DFT results

In experiments on CdTe (F-43m), the volume is 34.01 Å³/atom (diffraction). When wurtzite CdTe (P63mc) is calculated with DFT (PBE), the cell volume per atom is 36 Å³/atom. We ran DFT (PBE) on half-Heusler DyPtBi (biaxially strained by -2.25% in the (001) plane) (remark: doubtful: the cells may be in different spin or electronic states, so their differences needn't come from the stated change) and found that its net spin moment is 1.6 μ_B/atom. We ran PET-OMat-S (machine-learned potential) on PtNi (P4/nmm) and found that its cell volume per atom is 13 Å³/atom. We ran PET-MAD-S 1.6 (machine-learned potential) on monoclinic cobalt diantimonide (P2₁/c) (uniaxial strain ε = +0.5% along [100]) and found that its elastic strain energy is 0.263 meV/atom and its uniaxial stress (tension positive) is 0.836 GPa. We ran optB88-vdW on Ba₂SnTiO₆ (P4/mmm) (+3% shear, axes [100] and [001]) and found that its calculated E_gap is 2.0 eV. When Ta₃NbN₄O₄ (Cm) (biaxially strained by +1% in the (001) plane) is calculated with r2SCAN meta-GGA, the cell volume per atom is 14 Å³/atom. We ran DFT (PBE) on ordered Hf₀.₄Zr₀.₆O₂ (C2/m) (+1.5% shear, axes [001] and [010]) and found that its calculated lowest direct bandgap is 3.738 eV. When Ta2O5 (Pmmm) is measured, the volume is 12.73 Å³/atom (diffraction). We ran PW91 on tantalum pentoxide (I4/mmm) and found that its cell volume per atom is 19 Å³/atom. When ordered AlAs₀.₂₅Sb₀.₇₅ (I4̄2m) (+2.4% equibiaxial strain in (001), other strain components zero) is calculated with PBE0@PBE, the calculated lowest direct bandgap is 2.055 eV. When InGa3Al2Sb6 (Cm) is calculated with DFT-LDA (remark: doubtful: it includes the strain energy of another functional's geometry), the E_f is -0.1 eV per atom. When PZT 50/50 (Amm2) is calculated with DFT (PBE), the calculated lowest direct bandgap is 2.324 eV. We ran HSE06 hybrid DFT on double perovskite Ba₂ScNbO₆ (+1.6% equibiaxial strain in (001), other strain components zero) and found that its calculated E_gap is 4.1 eV. We ran MACE-MPA-0 (machine-learned potential) on Pt7FeNi8 (Fmmm) and found that its wavenumber of the lowest-lying optical phonon at the Brillouin zone centre (negative if imaginary) is 60.53 1/cm. When an atomically thin sheet of copper(II) chloride is calculated with DFT (PBE), the WF is 6.5 eV. When YScAl₂O₆ (I4̄2m) is calculated with DFT (PBE) (remark: without LO-TO splitting), the highest-frequency Γ mode without LO–TO splitting is 794 1/cm. When sodium yttrium sulfide (R3̄m) is calculated with DFT (PBEsol), the calculated lowest direct bandgap is 2.973 eV. When a sheet of WMoO6 (+2% uniaxial strain in its plane, at right angles to a shortest lattice vector) is calculated with DFT (PBEsol) (remark: doubtful), the IP is 8.7 eV. Experimentally, SiO2 (P3221) has a volume of 12.56 Å³/atom (diffraction). When alpha-quartz silica (P3₂21) is calculated with PET-OMat-S (machine-learned potential), the cell volume per atom is 13 Å³/atom. We ran HSE06@PBE on Zr2GeSiO8 (I-4) (+3% biaxial strain in the (110) plane, other dimensions held) and found that its calculated lowest direct bandgap is 5.827 eV. We ran rev-vdW-DF2 on MnGeO₂ (C2/m) and found that its DOS near EF (about ±0.2 eV) is 0.234 states/eV per atom, its spin polarization near the Fermi level is -16.62 % and its largest local magnetic moment (spin contribution) is 4.131 μ_B. When NiCu₂ (I4/mmm) (+1.6% equibiaxial strain in (001), other strain components zero) is calculated with DFT (PBE) (remark: doubtful), the DOS near EF (about ±0.2 eV) is 0.696 states/eV per atom. When InBAsSb (R3m) is calculated with MACE-MPA-0 (machine-learned potential), the shear modulus (VRH average) is 20.83 GPa, the Hill-averaged Young's modulus is 55.60 GPa, the elastic constant C11 is 84.94 GPa, the elastic constant C12 is 39.05 GPa, the elastic constant C13 is 39.40 GPa and the elastic constant C33 is 101.0 GPa. When InOBr (Pmmn) (+1.5% uniaxial strain along [010]) is calculated with PBE+D3(BJ), the wavenumber of the lowest-lying optical phonon at the Brillouin zone centre (negative if imaginary) is 50.28 1/cm, the ε∞ (isotropic average) is 4.200 and the isotropically averaged refractive index n(λ → ∞) is 2.050. When ordered Hg₀.₂₅Cd₀.₇₅S (P3m1) (in the HgZn₃S₄ lattice) is calculated with HSE06@PBE, the calculated lowest direct bandgap is 1.799 eV.